formula & space group & system & functional & calculated E$_g$ [eV] & measured \\
\hline
wurtzite aluminum nitride & - & at 6 GPa & PBE0@PBE & 6.45 & AlN (wurtzite, P63mc) at ambient pressure: band gap = 6.2 eV (298 K) \\
B3 aluminum phosphide & - & - & B3LYP & 3.09 & band gap = 2.49 eV (zincblende, 0 K, indirect) \\
O3-NaO$_2$Rh & R-3m, no. 166 & - & HSE06@PBE & 3.04 & band gap = 1.8 eV (298 K, UV-vis diffuse reflectance) \\
zinc blende indium phosphide & - & -1.5% uniaxial strain along [111], other dimensions held & GW (G₀W₀@PBE) & 1.32 & unstrained InP (F-43m): band gap = 1.34 eV (298 K) \\
vacancy-ordered double perovskite Cs2GeCl6 & Fm-3m & on the lattice of Cs2SnCl6 & PBEsol & 2.25 & - \\
AuSnY & P6$_3$mc, no. 186 & - & PBEsol+SOC & 0.00 & - \\
GaAlN2 & P3m1 & - & HSE06@PBE & 4.20 & - \\
magnesium oxide (MgO) & Fm-3m, no. 225 & - & GW (G₀W₀@PBE) & 7.15 & band gap = 7.8 eV (rock-salt, approximate) \\
zinc blende gallium phosphide & F-43m, no. 216 & -0.75% biaxial strain in the (001) plane & GW (G₀W₀@PBEsol) & 1.97 & unstrained GaP (F-43m): band gap = 2.24 eV (300 K) \\
Al2TaRu3 & P4/mmm & - & PBEsol & 0.00 & - \\
In2GaP2As & I-4m2 & - & mBJ & 1.42 & - \\
BN & F-43m & at 5 GPa & GW (G₀W₀@PBE) & 6.07 & BN (zincblende, F-43m) at ambient pressure: band gap = 6.4 eV (300 K, indirect) \\
β-cristobalite SiO2 & I-42d & at 2 GPa & HSE06@PBE & 7.96 & SiO2 (phase not stated) at ambient pressure: band gap = 9.0 eV (300 K) \\
BeZn2S2Se & P3m1 & +1.5% biaxial strain in the (0001) plane & HSE06@PBE & 3.12 & - \\
antifluorite Li2S & Fm-3m & +3% biaxial strain in the (110) plane, other dimensions held & GLLB-SC & 5.96 & - \\
strontiofluorite (strontium fluoride) & - & -0.75% biaxial strain in the (110) plane & vdW-DF-cx & 7.05 & - \\
ordered InP$_{0.75}$Sb$_{0.25}$ & I-42m, no. 121 & - & PBEsol & 0.17 & - \\
KF & Fm-3m & -1.5% biaxial strain in the (001) plane & PBE0@PBE & 9.28 & unstrained KF (rock salt, Fm-3m): band gap = 10.8 eV (mostly low-temperature values) \\
B1 magnesium sulfide & - & -1% biaxial strain in the (001) plane & PBEsol & 2.69 & - \\
RuSe2 & Pnnm & on the lattice of FeSe2 & r²SCAN & 0.79 & unstrained RuSe2 (Pa-3): optical gap = 1.0 eV (300 K, direct) \\
CuLaS$_2$ & R-3m, no. 166 & - & PBE+U & 2.50 & - \\
wurtzite ZnS & P63mc & at 5 GPa & HSE06@PBE & 3.76 & ZnS (2H, P63mc) at ambient pressure: band gap = 3.91 eV (2 K, gap at Gamma) \\
TiNiGe & F-43m & on the lattice of TiNiSb & LDA & 0.58 & - \\
BeSO4 & I-4 & -2% biaxial strain in the (001) plane & HSE06@PBE & 9.09 & - \\
rock salt lanthanum monosulfide & - & - & PBE+D3(BJ) & 0.00 & band gap = 0 eV (a metal, no gap) \\
hexagonal zinc telluride & P6$_3$mc, no. 186 & +1.6% uniaxial strain along [0001] & HSE06 & 2.20 & ZnTe (P63mc): band gap = 2.3 eV (nanostructure, micro-photoluminescence of single nanowires at room temperature) \\
rutile tin dioxide & P4$_2$/mnm, no. 136 & -2% biaxial strain in the (001) plane & HSE06+D3(BJ) & 2.97 & unstrained SnO2 (P42/mnm): band gap = 3.54 eV \\
body-centered cubic molybdenum & - & -1.6% biaxial strain in the (001) plane & PBEsol & 0.00 & unstrained Mo (Im-3m): band gap = 0 eV (a metal, no gap) \\
B2 cobalt aluminide & - & -0.8% biaxial strain in the (001) plane & PBEsol & 0.00 & unstrained CoAl (Pm-3m): band gap = 0 eV (metallic, no gap) \\
hcp lanthanum & P6$_3$/mmc, no. 194 & -2.25% biaxial strain in the (10-10) plane, other dimensions held & r²SCAN & 0.00 & unstrained La (fcc, Fm-3m): band gap = 0 eV (a metal, no gap) \\
B4 zinc oxide & - & +3.6% biaxial strain in the (0001) plane & HSE06@PBE & 2.54 & unstrained ZnO (P63mc): band gap = 3.37 eV (powder, 10 K, photoluminescence) \\
zinc blende boron phosphide & F-43m, no. 216 & -1.2% uniaxial strain along [111] & GW (G₀W₀@PBEsol) & 1.78 & unstrained BP (zinc blende, F-43m): band gap = 2.0 eV \\